PbSn<sub>5</sub>O<sub>6</sub> (space group P4mm, #99), +1.5% biaxial strain parallel to (001) by rev-vdW-DF2 -> calculated smallest direct gap 1.478 eV
BeTeO<sub>4</sub> (space group I-4, #82) by B3LYP -> calculated smallest direct gap 4.885 eV
copper iodide-V, +2% [110] uniaxial strain by PBE0 -> calculated smallest direct gap 3.452 eV [expt.: unstrained CuI (γ, zincblende, F-43m): band gap 3.12 eV (direct)]
ScAgBr<sub>4</sub> (space group P2/m, #10) by vdW-DF-C09 -> calculated smallest direct gap 1.294 eV
ordered Mg<sub>0.25</sub>Cd<sub>0.5</sub>Zn<sub>0.25</sub>Te (space group Cm, #8) by HSE06@PBE -> calculated smallest direct gap 1.728 eV
MgCdPI (space group P3m1, #156), -1% biaxial strain parallel to (0001) by PBEsol+D3(BJ) -> calculated smallest direct gap 0.623 eV
ordered In<sub>0.5</sub>Ga<sub>1.5</sub>O<sub>3</sub> (space group R3, #146), -0.8% biaxial strain parallel to (0001) by PBE0@PBE -> calculated smallest direct gap 4.706 eV [expt.: In0.5Ga1.5O3 (alloy, monoclinic beta-Ga2O3 type (dominant), C2/m): band gap 4.55 eV (film)]
ordered In<sub>0.4</sub>Ga<sub>0.4</sub>Al<sub>0.2</sub>N (space group C222<sub>1</sub>, #20), +1% strain along the [010] axis, no transverse cell relaxation by PBE -> calculated smallest direct gap 0.619 eV
tetragonal PbTiO3 (space group P4mm) by LDA -> calculated smallest direct gap 1.998 eV
NaAsNI (space group R3m, #160) by r2SCAN -> calculated smallest direct gap 1.153 eV
ordered In<sub>0.5</sub>Al<sub>0.5</sub>P (space group P-4m2, #115), at the lattice parameters of InGaP<sub>2</sub> by PBEsol -> calculated smallest direct gap 1.660 eV [expt.: In0.5Al0.5P (alloy, F-43m): smallest direct gap 2.69 eV (film, 5 K)]
AlB<sub>6</sub>N<sub>7</sub> (space group Fmm2, #42) by LDA -> calculated smallest direct gap 3.568 eV